| Formula | Space group | Case | Theory | Bulk modulus K [GPa] | measured |
|---|---|---|---|---|---|
| half-Heusler ZrNiGe | F-43m, cubic | - | PBEsol | 152 | - |
| trigonal barium magnesium antimonide (BaMg2Sb2) | P-3m1, trigonal | - | PET-OMAD-S (machine-learned potential) | 37 | - |
| tetragonal titanium molybdenum carbide (TiMoC) | I-4m2, tetragonal | - | PET-OMAD-S (machine-learned potential) | 181 | - |
| ZnCdTe2 | P-4m2 | - | LDA | 50 | - |
| cubic BaCl2 | Fm-3m, cubic | - | revPBE+D3 | 28 | BaCl2 (Pnma): bulk modulus = 47.2 GPa |
| zinc-blende ZnSe | F-43m | -0.8% uniaxial strain along [001] | PBEsol | 67 | unstrained ZnSe (F-43m): bulk modulus = 64.9 GPa (polycrystal, ultrasonic pulse-echo overlap) |
| stishovite (SiO2) | P42/mnm | -1% uniaxial strain along [100] | PBEsol | 302 | unstrained SiO2 (stishovite, P42/mnm): bulk modulus = 306 GPa (isothermal) |
| tetragonal intermetallic Nb2RuCu | I4/mmm, tetragonal | - | r²SCAN | 211 | - |
| zinc-blende AlP | F-43m, cubic | +2.4% [001] uniaxial strain | PBEsol | 84 | unstrained AlP (F-43m): bulk modulus = 95 GPa |
| trigonal Al1 B5 N6 | P31m, trigonal | - | PET-OMAD-S (machine-learned potential) | 329 | - |
| cubic titanium nitride (TiN) | Fm-3m, cubic | using the HfN cell parameters | PBEsol | 115 | unstrained TiN (rock salt (B1), Fm-3m): bulk modulus = 288 GPa |
| Sr3PbTe4 | Pm-3m | - | PET-OMAD-S (machine-learned potential) | 35 | - |
| B2 RuAl | Pm-3m | - | PBEsol | 221 | bulk modulus = 208 GPa |
| NiRhAl2 | P4/mmm | - | PBE | 175 | - |
| hexagonal tantalum vanadium molybdenum phosphide (TaVMoP3) | P-6, hexagonal | - | PET-OMAD-S (machine-learned potential) | 197 | - |
| ilmenite-type MgSnO3 | - | - | PBEsol | 152 | - |
| 3C-GaP | - | -1% biaxial strain parallel to (001) | PBEsol | 90 | unstrained GaP (zincblende, F-43m): bulk modulus = 88.7 GPa |
| cubic vanadium iron antimonide (VFeSb) | F-43m, cubic | - | PBEsol | 179 | - |
| tetragonal niobium zirconium titanium nitride (NbZr2TiN4) | P4/mmm, tetragonal | - | r²SCAN | 282 | - |
| NbFeSb half-Heusler | - | 3 GPa | PBEsol | 198 | - |
| marcasite-type RuAs2 | Pnnm | - | PBEsol | 170 | - |
| OsAl | Pm-3m | - | PBEsol | 256 | - |
| ZB GaAs | - | +2.4% biaxial strain parallel to (001) | PBEsol | 61 | unstrained GaAs (zincblende, F-43m): bulk modulus = 74.8 GPa |
| monoclinic La4 O4 S1 Se1 | C2/m, monoclinic | - | PBEsol | 104 | - |